First-principles data

Task: estimate the HSE06 hybrid DFT result for yttrium fluorosulfide (YSF) in Pnma.
Answer: calculated Eg (direct) 4.49 eV and bandgap calculated with spin–orbit coupling (SOC) 4.16 eV

Task: estimate the HSE06 hybrid DFT result for MgZn3Se4 in P-43m.
Answer: calculated Eg (direct) 2.64 eV, bandgap calculated with spin–orbit coupling (SOC) 2.50 eV and calculated SOC-corrected minimum direct gap 2.50 eV

Task: estimate the HSE06 hybrid DFT result for KCl2 in C2/m.
Answer: calculated Eg (direct) 3.72 eV and bandgap calculated with spin–orbit coupling (SOC) 3.71 eV

Task: estimate the HSE06 hybrid DFT result for tetragonal zircon bismuth vanadate.
Answer: calculated Eg (direct) 3.74 eV, bandgap calculated with spin–orbit coupling (SOC) 3.47 eV and calculated SOC-corrected minimum direct gap 3.47 eV

Q: What does HSE06 hybrid DFT give for zinc hexafluorogermanate (ZnGeF6) in P-31c?
A: The calculated Eg (direct) is 7.28 eV and the bandgap calculated with spin–orbit coupling (SOC) is 7.17 eV.

Task: estimate the r²SCAN+rVV10 result for N2O in Pnma.
Answer: calculated Eg (direct) 6.44 eV

Task: estimate the HSE06 hybrid DFT result for CsNaAg2Cl4 in I222.
Answer: calculated Eg (direct) 4.17 eV and bandgap calculated with spin–orbit coupling (SOC) 3.24 eV

Task: estimate the HSE06 hybrid DFT result for Ba2ThS6 in P42/nmc.
Answer: calculated Eg (direct) 2.34 eV, bandgap calculated with spin–orbit coupling (SOC) 2.28 eV and calculated SOC-corrected minimum direct gap 2.34 eV
When it is measured, the band gap is 2.46 eV (optical measurement).

Q: What does r2SCAN meta-GGA give for Tl2GaPaF8 in I-4m2?
A: The calculated Eg (direct) is 3.36 eV and the bandgap calculated with spin–orbit coupling (SOC) is 3.06 eV.

Q: What does HSE06 hybrid DFT give for CsHg(NO3)Cl2 in P63/mmc?
A: The calculated Eg (direct) is 4.84 eV, the bandgap calculated with spin–orbit coupling (SOC) is 4.84 eV and the calculated SOC-corrected minimum direct gap is 4.84 eV.
When it is measured, the band gap is 3.1 eV.

Q: What does GW (G0W0 from r²SCAN) give for alpha-lithium antimonide?
A: The calculated Eg (direct) is 2.88 eV, the Z(VBM) is 0.77, the quasiparticle weight at the conduction band minimum is 0.79, the bandgap calculated with spin–orbit coupling (SOC) is 1.29 eV and the calculated SOC-corrected minimum direct gap is 2.68 eV.
Experimentally, it has a band gap of 1.0 eV (hexagonal, n-type). Experimentally, Li3Sb (Fm-3m) has a smallest direct gap of 3.1 eV (film, optical).

Q: What does r²SCAN+rVV10 give for C12H8Br2CuN2O5 in P-1?
A: The calculated Eg (direct) is 1.60 eV.

Task: estimate the HSE06 hybrid DFT result for Sc2Rh2O7 in Fd-3m.
Answer: calculated Eg (direct) 1.24 eV

Q: What does HSE06 hybrid DFT give for LiBaB3S6 in Cc?
A: The calculated Eg (direct) is 3.95 eV and the bandgap calculated with spin–orbit coupling (SOC) is 3.83 eV.

Task: estimate the HSE06 hybrid DFT result for Cs2BaCeSe4 in P2/m.
Answer: calculated Eg (direct) 1.72 eV, bandgap calculated with spin–orbit coupling (SOC) 1.46 eV and calculated SOC-corrected minimum direct gap 1.63 eV

Task: estimate the HSE06 hybrid DFT result for Ho3YN4 in Pm-3m (remark: 4f levels left out).
Answer: calculated Eg (direct) 0.95 eV

Task: estimate the r2SCAN meta-GGA result for Ca2YOsO6 in P21/c.
Answer: calculated Eg (direct) 1.37 eV and bandgap calculated with spin–orbit coupling (SOC) 1.00 eV

Task: estimate the HSE06 hybrid DFT result for C24H26N4O6S2 in P-1.
Answer: calculated Eg (direct) 2.68 eV and bandgap calculated with spin–orbit coupling (SOC) 2.62 eV

Task: estimate the HSE06 hybrid DFT result for LiAgCuF6 in C2/c.
Answer: calculated Eg (direct) 2.67 eV

Q: What does HSE06 hybrid DFT give for SrCa3Cu2O6 in Cm?
A: The calculated Eg (direct) is 3.43 eV.

Task: estimate the HSE06 hybrid DFT result for C13H10Ag3As2NO5 in P-1.
Answer: calculated Eg (direct) 3.53 eV and bandgap calculated with spin–orbit coupling (SOC) 3.51 eV

Q: What does HSE06 hybrid DFT give for Tl3Zn2NiF9 in P-3m1?
A: The calculated Eg (direct) is 4.72 eV and the bandgap calculated with spin–orbit coupling (SOC) is 4.66 eV.

Q: What does HSE06 hybrid DFT give for CaIn2SnO6 in R3?
A: The calculated Eg (direct) is 3.42 eV, the bandgap calculated with spin–orbit coupling (SOC) is 3.35 eV and the calculated SOC-corrected minimum direct gap is 3.42 eV.

Q: What does r²SCAN+U give for Sr5Ca3Mn5Ti3O24 in P1?
A: The calculated Eg (direct) is 1.03 eV.